Computed values

PrIr₂B₂ (#70), non-spin-polarized / DFT (PBE) / V/N: 15.3 Å³/atom
BaWO₄ (barium tungsten oxide) (#63) / DFT (r2SCAN) / V/N: 19.3 Å³/atom
TmAgF4 (P4/nbm) / DFT (r2SCAN) / V/N: 13.8 Å³/atom
HfZr₂Rh (#121) / DFT (r2SCAN) / V/N: 20.4 Å³/atom
Ca₃Tm (#194) / DFT (PBE) / V/N: 38.3 Å³/atom
BaPa₂O₆ (#155) / DFT (r2SCAN) / V/N: 18.1 Å³/atom
ScNi2Al (P63/mmc) / DFT (r2SCAN) / V/N: 14.4 Å³/atom
As₂SO₄F₄ (#81) / r2SCAN+rVV10 / V/N: 15.5 Å³/atom
HfSeBr₂ (#12) / rev-vdW-DF2 / V/N: 28.9 Å³/atom
Ni₄FeO₅ (#87) / r2SCAN+U / V/N: 9.4 Å³/atom
K2NaPdF6 (I4/mmm) / DFT (r2SCAN) / V/N: 14.9 Å³/atom
MgZnB2O5 (P-1) / r2SCAN+rVV10 / V/N: 9.4 Å³/atom
Sc(CN₂)Cl (#65) / DFT (r2SCAN) / V/N: 16.7 Å³/atom
RbBaAsO₄ (#12) / hybrid DFT (HSE06) / V/N: 17.5 Å³/atom
Mn₃SiO₈ (#3) / r2SCAN+U / V/N: 8.8 Å³/atom
Li₃CuS₂ (#72) / DFT (PBE) / V/N: 16.2 Å³/atom
K3NiF6 (P4/m) / r2SCAN+U / V/N: 15.8 Å³/atom
SiNF (#29) / optB86b-vdW / V/N: 11.7 Å³/atom
VCoP (Pnma), no spin / DFT (PBE) / V/N: 11.4 Å³/atom
VO2 (P4/nmm) / r2SCAN+U / V/N: 10.6 Å³/atom [expt.: VO2 (P21/c): volume = 9.84 Å³/atom (diffraction)]
CrRuF8 (P-1) / r2SCAN+rVV10 / V/N: 11.9 Å³/atom
Eu₂Cu₂SiAs (#7) / DFT (r2SCAN) / V/N: 20.8 Å³/atom
Li₆BN₂H₃ (#139) / DFT (r2SCAN) / V/N: 9.9 Å³/atom
NaLi₂GdBi₂ (#164) / DFT (r2SCAN) / V/N: 24.5 Å³/atom